Computed values

Formula; Space group; Case; Functional; Remark; Result; measured
InY6Li; #187; -; LDA (VWN); -; average DOS within approximately ±0.2 eV of the Fermi level 1.504 states/eV per atom; -
ErNi4Ag; #216; -0.5% biaxial strain parallel to (001); r2SCAN meta-GGA; doubtful; "average DOS within approximately ±0.2 eV of the Fermi level 0.773 states/eV per atom; spin polarization near the Fermi level -57.80 %; strain energy 0.543 meV per atom"; -
SnSi7; P-43m; +1% biaxial strain in the (001) plane, other dimensions held; DFT (PBE); -; wavenumber of the lowest-lying optical phonon at the Brillouin zone centre (negative if imaginary) 100.5 cm-1; -
CuInSSe; Pmm2; -0.75% uniaxial strain along [100]; DFT (PBEsol); -; "distance from selenium to the furthest atom in its first coordination sphere 2.588 Å; ⟨ε⊥⟩ 0.258 %"; -
GeSi11; #21; -; PET-OMat-S (machine-learned potential); -; "Voigt–Reuss–Hill shear modulus 42.10 GPa; VRH Young's modulus 110.4 GPa; Hill-averaged Poisson ratio 0.311; longitudinal wave speed cL in a polycrystal 6.738 km/s; transverse elastic wave velocity in the polycrystal 3.529 km/s; Debye characteristic temperature from elastic data 470.1 K"; -
CaGa; #63; using the CaSi cell parameters; DFT-LDA; doubtful; mean carrier speed at the Fermi energy 3.761 10⁵ m/s; -
LiCuO2; #156; applied [11-20]–[0001] shear of +3.6%; DFT (PBEsol); -; "average DOS within approximately ±0.2 eV of the Fermi level 1.109 states/eV per atom; mean carrier speed at the Fermi energy 1.272 10⁵ m/s"; -
Cr2AsBr2I; Pmm2; on the lattice of Cr2PBr2I; DFT-LDA; -; net magnetization 1.00 μB per atom; -
Fe2SbPSe6; -; 2D form, biaxial in-plane strain ε = +6%; r2SCAN+rVV10; -; net magnetization 0.20 μB per atom; -
SnVN2; #166; using the PbVN2 cell parameters; DFT (PBEsol); -; "⟨dNN⟩ 2.209 Å; average of the 12 shortest interatomic distances from the Sn site 2.893 Å"; -
BaCaTi2O6; P4/mmm; +2% uniaxial strain along [001]; DFT (PBEsol); -; "strain energy 3.994 meV per atom; σ_uniaxial (tensile > 0) 5.249 GPa"; -
YScCoNi; #26; -; DFT (PBE); -; "a-axis lattice constant 3.911 Å; b 5.399 Å; c-axis length 6.951 Å; D_calc 5.691 g cm⁻³; ⟨dNN⟩ 2.582 Å"; -
TiAl3O6; R3; +1.5% biaxial strain in the (0001) plane; DFT-LDA; -; net magnetization 0.10 μB per atom; -
ordered TiS1.5Se0.5; #156; -; PBE+D3(BJ); -; average DOS within approximately ±0.2 eV of the Fermi level 0.225 states/eV per atom; -
CuBiF4; #166; -; MS2; -; calculated energy gap 0.84 eV; -
WS3; #221; +1.2% biaxial strain parallel to (111); rev-vdW-DF2; -; atomic volume 25.6 Å^3/atom; -
Ba3Ti2SnO9; #38; +1.6% uniaxial strain parallel to [001]; DFT (PBE); -; "distance from titanium to the furthest atom in its first coordination sphere 2.234 Å; ⟨ε⊥⟩ -0.183 %"; -
HgIn; #166; -1.2% biaxial strain parallel to (0001); PET-OMAD-S (machine-learned potential); without LO-TO splitting; highest Γ-point phonon frequency 135 cm-1; -
insoluble anhydrite (CaSO4); -; -1.6% biaxial strain parallel to (001); DFT (PBEsol); -; conduction-band effective mass 0.53 m₀; -
Gd3Sc8Ru4; #225; -; PBE+U; -; atomic volume 21.6 Å^3/atom; -
TaTi3C4; #221; -; DFT (PBEsol); -; "average DOS within approximately ±0.2 eV of the Fermi level 0.226 states/eV per atom; Voigt–Reuss–Hill shear modulus 213.8 GPa; VRH Young's modulus 516.0 GPa; single-crystal elastic constant C11 623.5 GPa; single-crystal elastic constant C12 128.0 GPa; single-crystal elastic constant C44 193.7 GPa"; -
ordered W0.5Mo0.5S2; #187; -; rev-vdW-DF2; -; calculated lowest direct band-gap energy E_dir 1.513 eV; W0.5Mo0.5S2 (alloy, P63/mmc): smallest direct gap 1.92 eV (80 K, reflectance)
ordered Ga0.5Al0.5Sb; #6; +0.8% uniaxial strain parallel to [010]; HSE06@PBE; -; calculated energy gap 1.02 eV; -
TiSe2; -; 2D form; PW91; -; WF 5.41 eV; -